Calculated properties

| compound | space group | case | method | theoretical smallest valence-to-conduction band gap at the same k-point [eV] | experiment |
|---|---|---|---|---|---|
| HfPtSe₄ | P2/m, No. 10 | - | mBJ | 1.044 | - |
| GeSnO₃ | Amm2, No. 38 | at a pressure of 2.5 GPa | HSEsol | 3.974 | - |
| bismuth telluride | R-3m, No. 166 | biaxially strained by -1.2% in the (0001) plane | HSE06@PBE | 0.605 | unstrained Bi2Te3 (R-3m): smallest direct gap = 0.18 eV |
| orthorhombic lanthanum tantalate | - | - | HSE06@PBE | 5.344 | - |
| MgZnGaAl₃O₈ | R3m, No. 160 | - | PBE0@PBE | 6.554 | - |
| GaAlAs₂ | Cm, No. 8 | under uniaxial strain of -1.6% in the [100] direction | HSE06@PBE | 1.834 | - |
| SnSiO₄ | Cmmm, No. 65 | ε_biax = +1% in the (001) plane, all other strains zero | PBE0@PBE | 4.500 | - |
| Cu₂In₂S₃Se | C2, No. 5 | under uniaxial strain of +1% in the [010] direction | r²SCANh+D4 | 0.918 | CuInS1.5Se0.5 (alloy, I-42d): band gap = 1.3 eV (film, spray pyrolysis) |
| cubic perovskite lanthanum aluminate | - | - | HSE06@PBE | 5.313 | LaAlO3 (R-3c): band gap = 5.6 eV (single crystal, optical measurement) |
| PbFI | P4/nmm | - | HSE06@PBE | 2.724 | - |
| Al₄SbP₃ | P-43m, No. 215 | +2% [001] uniaxial strain, lateral dimensions fixed | GW (G0W0@PBE) | 1.158 | - |
| Mo₄SSe₇ | P3m1, No. 156 | biaxially strained by -1.6% in the (0001) plane | HSE06@PBE | 1.796 | - |
| In₂AlN₃ | Immm, No. 71 | lattice parameters set to Sc₂AlN₃ values | GGA-PBEsol | 1.696 | - |
| wurtzite gallium nitride | P6₃mc, No. 186 | biaxially strained by +0.5% in the (0001) plane | GGA-PBEsol | 1.875 | unstrained GaN (P63mc): band gap = 3.4 eV (bulk) |
| InScO₃ | R3m, No. 160 | - | DFT-LDA | 2.225 | - |
| hexagonal lanthanum bromide | P6₃/m, No. 176 | - | GW (G0W0@PBE) | 5.974 | optical gap = 5.4 eV (10 K, synchrotron luminescence excitation spectra) |